compound & symmetry & method & remark & result & experiment \\
\hline
rhombohedral antimony triiodide & - & HSEsol & - & lattice parameter along the a axis 7.436 Å; unit-cell edge length c 20.888 Å & a = 7.48 Å (BiI3 type) \\
skutterudite cobalt triantimonide & - & B3LYP & - & G$_{iso}$ 61.7 GPa; effective isotropic Young modulus Y 146 GPa; isotropic Poisson ratio ν 0.185; elastic tensor component C$_{11}$ 176 GPa; elastic tensor component C$_{12}$ 27.8 GPa; elastic tensor component C$_{13}$ 27.8 GPa & shear modulus 60 GPa (skutterudite, 298 K, 99% dense), Young's modulus 148 GPa (ultrasound and nanoindentation), Poisson's ratio 0.2 (skutterudite, 298 K, 99% dense) \\
α-thallium metal & - & r2SCAN meta-GGA & - & v$_L$ 1.89 km/s; v$_T$ 0.719 km/s; Debye temperature 76.0 K & longitudinal speed of sound 1630 m/s, or 1.63 km/s (hcp), transverse speed of sound 480 m/s, or 0.48 km/s, Debye temperature 79 K (0 K, calorimetric, low-temperature limit) \\
FeOCl & Pmmn & RPBE & it relaxed far from the starting structure; from a calculation that gave no moduli & elastic tensor component C$_{11}$ 96.1 GPa; elastic tensor component C$_{12}$ 41.5 GPa; elastic tensor component C$_{13}$ 1.1 GPa; elastic tensor component C$_{33}$ 3.2 GPa; elastic tensor component C$_{44}$ -0.1 GPa; elastic tensor component C$_{66}$ 38.6 GPa & - \\
hcp Sc & P63/mmc & HSE06 hybrid DFT & - & G$_{iso}$ 41.2 GPa; effective isotropic Young modulus Y 100 GPa; isotropic Poisson ratio ν 0.219; elastic tensor component C$_{11}$ 115 GPa; elastic tensor component C$_{12}$ 46.4 GPa; elastic tensor component C$_{13}$ 18.0 GPa & shear modulus 29.1 GPa (α, close-packed hexagonal, 300 K), Young's modulus 74.4 GPa (α, 300 K), Poisson's ratio 0.279 (polycrystal, 295 K), C11 99.3 GPa (single crystal), C12 44.8 GPa (single crystal, 300 K), C13 29.4 GPa (295 K, measured values compiled by Hearmon) \\
orthorhombic cesium hydroxide & Cmc2$_1$, #36 & HSE06+D3 & - & theoretical E$_g$ 5.54 eV & - \\
HgCr2S4 & Fd-3m & r²SCAN+rVV10 & - & cell volume per atom 19.2 Å3/atom & - \\
matlockite-type barium chloride fluoride & P4/nmm, #129 & r2SCAN meta-GGA & - & heat of formation -3.64 eV per atom & - \\